With BLYP, we obtain for Cs3RhF6 (space group R-3, rhombohedral) (remark: doubtful: it includes the strain energy of another functional's geometry) a formation enthalpy of -2.45 eV/atom.
Calculations on Ti4MoSi3 (space group Cmmm) with r2SCAN yield an a-axis lattice constant of 5.644 angstrom, a b lattice parameter of 11.64 angstrom, a lattice parameter c of 3.596 angstrom, a calculated density of 5.226 g cm⁻³, an average nearest-neighbour interatomic distance of 2.667 angstrom and a shortest Si nearest-neighbour distance of 2.646 angstrom.
Calculations on Mo3Co2NiSi3 (space group P3m1, trigonal) (+1% axial strain in the [1-100] direction) with r2SCAN+rVV10 yield an atomic volume of 14.1 Å3/atom.
Calculations on WMo2NbO8 (space group P2/m, monoclinic) with r2SCAN yield a mean Nb-site bond distance (CN = 6) of 2.044 angstrom.
With rigid-ion Morse (force field), we obtain for Sr3Sc4O9 (space group R3, rhombohedral) (remark: doubtful) a C44 of 48.37 GPa, a ν_VRH of 0.297, a polycrystalline longitudinal elastic wave velocity vl of 7.002 km s⁻¹, a transverse sound velocity vt of the polycrystalline aggregate of 3.761 km s⁻¹ and a Debye temperature from elastic constants of 519.3 K.
With LDA, we obtain for HfTaTeSSe2 (space group Pm, monoclinic) (+2.4% (001) biaxial strain) a density of states N(E) averaged over approximately EF ± 0.4 eV of 0.502 states/eV per atom.
Calculations on Fe6InSi (space group R-3m, rhombohedral) with PBEsol yield a total magnetic moment per atom of 1.39 Bohr magnetons per atom.
Calculations on OsBi6O12 (space group R-3) with rev-vdW-DF2 yield an atomic volume of 15.1 Å3/atom.
Calculations on PbMn2Cl6 (space group P-31m, trigonal) with r2SCAN (remark: doubtful) yield a CBM effective mass of 1.23 m0.
With PBEsol, we obtain for TiCoPtAl (space group I-4m2, tetragonal) a formation enthalpy of -0.79 eV/atom.
Calculations on Cu3AsS4 (space group Pc, monoclinic) with r2SCAN yield a calculated density of 4.463 g cm⁻³, an average nearest-neighbour interatomic distance of 2.245 angstrom, an a-axis lattice constant of 6.051 angstrom, a b lattice parameter of 7.110 angstrom, a lattice parameter c of 6.840 angstrom and a β angle of the conventional unit cell of 95.20 °. In experiments on Cu3AsS4 (enargite, Pmn21), the density is 4.45 g/cm³ (specific gravity).
With PBEsol, we obtain for V3IrNi3Si5 (space group R3m, rhombohedral) a calculated density of 6.630 g cm⁻³, an average nearest-neighbour interatomic distance of 2.328 angstrom, an a-axis lattice constant of 3.811 angstrom, a lattice parameter c of 39.52 angstrom and a mean Ir-site bond distance (CN = 8) of 2.458 angstrom.
Calculations on Co2PtTiGe (space group Amm2, orthorhombic) (P = 6 GPa) with r2SCAN yield a total magnetic moment per atom of 0.00 Bohr magnetons per atom.
Calculations on monoclinic zinc tungstate with PBEsol yield a G_VRH of 57.03 GPa, an E_VRH of 152.9 GPa, a ν_VRH of 0.340, a polycrystalline longitudinal elastic wave velocity vl of 5.457 km s⁻¹ and a transverse sound velocity vt of the polycrystalline aggregate of 2.686 km s⁻¹.
Calculations on Fe4Ga3Ge (space group P4/mmm) with PET-OMat-S (machine-learned potential) yield a C44 of 81.99 GPa, a ν_VRH of 0.327, a polycrystalline longitudinal elastic wave velocity vl of 5.468 km s⁻¹, a transverse sound velocity vt of the polycrystalline aggregate of 2.773 km s⁻¹ and a Debye temperature from elastic constants of 403.1 K.
With PBEsol, we obtain for MnAl (manganese aluminum) (space group Pm-3m, cubic) (+1.5% axial strain along [111] at fixed cross-section) a density of states N(E) averaged over approximately EF ± 0.2 eV of 1.058 states/eV per atom, a mean magnitude of the group velocity on the Fermi surface of 2.595 10⁵ m/s, a degree of spin polarisation around EF of -82.42 %, a largest local magnetic moment (spin contribution) of 1.860 μB, an energy relative to the unstrained structure of 2.526 meV per atom and a uniaxial stress (tension positive) of 4.490 GPa. Experiment gives unstrained MnAl (τ, P4/mmm) an ordered moment of 1.94 μB (for Mn).
Calculations on Hf5Zn3 (space group P4/mmm, tetragonal) with LDA yield a density of states N(E) averaged over approximately EF ± 0.2 eV of 0.694 states/eV per atom.
Calculations on Li2RhGa (space group F-43m, cubic) (+2.4% (001) biaxial strain) with HSE12s yield an atomic volume of 13.2 Å3/atom. Experimentally, unstrained Li2RhGa (F-43m) has a volume of 13.72 Å³/atom (diffraction).
With HSE06, we obtain for Cs2Ag2ZrSe4 (space group C222, orthorhombic) (C222 atomic arrangement with 50% mixed pairs) a calculated band gap Eg of 2.35 eV.
With r2SCAN, we obtain for Co2InGe (space group Fm-3m, cubic) a density of states N(E) averaged over approximately EF ± 0.2 eV of 0.378 states/eV per atom, a mean magnitude of the group velocity on the Fermi surface of 5.646 10⁵ m/s, a degree of spin polarisation around EF of -5.34 %, a G_VRH of 11.77 GPa, an E_VRH of 34.41 GPa and a C11 of 219.7 GPa.
Calculations on HfTaGe (space group P4/nmm, tetragonal) (P = 2.5 GPa) with r2SCAN yield a (V − V0)/V0 of -1.413 %.
Calculations on Rb2KAs (space group P63/mmc, hexagonal) (-0.5% (0001) biaxial strain) with HSE06 yield a calculated Eg (direct) of 0.610 eV, an energy relative to the unstrained structure of 0.258 meV per atom and an average in-plane stress (σxx + σyy)/2 (tensile > 0) of -0.160 GPa.
Calculations on Xe (xenon) (space group P63/mmc, hexagonal) with PET-OMat-S+D3(BJ) (machine-learned potential) yield an atomic volume of 63.1 Å3/atom.
With r2SCAN, we obtain for MgLa2CrO6 (space group R-3, rhombohedral) (-0.8% (0001) biaxial strain) an a-axis lattice constant of 5.485 angstrom, a lattice parameter c of 13.37 angstrom, a calculated density of 6.438 g cm⁻³, an average nearest-neighbour interatomic distance of 2.021 angstrom, a shortest O nearest-neighbour distance of 1.909 angstrom and a longest O bond length in the first coordination shell of 2.018 angstrom.